NaZnH3 (Pm-3m) | GGA-PBE | cell volume per atom 10 Å3/atom
YB3C (P4/mbm) | r²SCAN | cell volume per atom 9 Å3/atom
CsMnTcF6 (Imma) | r²SCAN | cell volume per atom 17 Å3/atom
NaYS2 (R-3m) | HSE06 | cell volume per atom 23 Å3/atom; vs experiment: volume 22.49 Å³/atom (302 K, diffraction)
Cr2Rh4ZnGe (P4/mmm) | GGA-PBE | cell volume per atom 14 Å3/atom
Ge2SeS (Pmc21) | HSEsol | cell volume per atom 21 Å3/atom
MnF2 (Pnma) | r2SCAN+U+rVV10 | cell volume per atom 14 Å3/atom; vs experiment: MnF2 (P42/mnm): volume 13.11 Å³/atom (diffraction)
LiCuThSe3 (Cmcm) | HSE06 | cell volume per atom 26 Å3/atom
Zr3Co5CuSn3 (P3m1) | r²SCAN | cell volume per atom 16 Å3/atom
KLaCoO4 (P4/nmm) | r2SCAN+U | cell volume per atom 14 Å3/atom
CeNb2O6 (Cmmm) | r2SCAN+U | cell volume per atom 14 Å3/atom
Hf3Ni3Sb4 (R3m), no spin | r²SCAN | cell volume per atom 21 Å3/atom
FeNb2O6 (C2/m) | r2SCAN+U | cell volume per atom 12 Å3/atom; vs experiment: FeNb2O6 (Pbcn): volume 11.43 Å³/atom (diffraction)
NiPt2B2 (P63/mmc) | r²SCAN | cell volume per atom 11 Å3/atom
LiZnMn2S4 (I-4) | r²SCAN | cell volume per atom 20 Å3/atom
CsCo2O6 (Fd-3m) | r²SCAN | cell volume per atom 12 Å3/atom
ullmannite-type BiIrSe | r2SCAN+rVV10 | cell volume per atom 21 Å3/atom
AcPdGe3 (I4mm) | r²SCAN | cell volume per atom 21 Å3/atom
AgCoF5 (P4/m) | r2SCAN+U | cell volume per atom 16 Å3/atom; vs experiment: AgCoF5 (C2/c): volume 13.41 Å³/atom (293 K, diffraction)
LaRu4B4 (P42/n) | GGA-PBE | cell volume per atom 13 Å3/atom; vs experiment: volume 12.68 Å³/atom (diffraction)
TlYF6 (P-6m2) | optB86b-vdW | cell volume per atom 12 Å3/atom
CdIn2Se4 (P-42m) | r²SCAN | cell volume per atom 29 Å3/atom
VPSe3 (R-3) | r2SCAN+rVV10 | cell volume per atom 22 Å3/atom
CsAuHg (F-43m) | GGA-PBE | cell volume per atom 53 Å3/atom
TlCr5Te2Se6 (C2/m) | GGA-PBE | cell volume per atom 23 Å3/atom
La3Cu2AuBi4 (I-42d) | GGA-PBE | cell volume per atom 27 Å3/atom
AuSbTe (P-3m1) | r2SCAN+rVV10 | cell volume per atom 25 Å3/atom
ordered NiSe0.5S0.5 (P-6m2) | r²SCAN | cell volume per atom 15 Å3/atom
Li4FeO5 (P-1) | r²SCAN | cell volume per atom 8 Å3/atom
V6PtAu (Pm-3) | r²SCAN | cell volume per atom 14 Å3/atom
K2Zr2S5 (C2/m) | r2SCAN+rVV10 | cell volume per atom 27 Å3/atom
BaMgGe (Pnma) | GGA-PBE | cell volume per atom 29 Å3/atom; vs experiment: BaMgGe (P4/nmm): volume 28.42 Å³/atom (diffraction)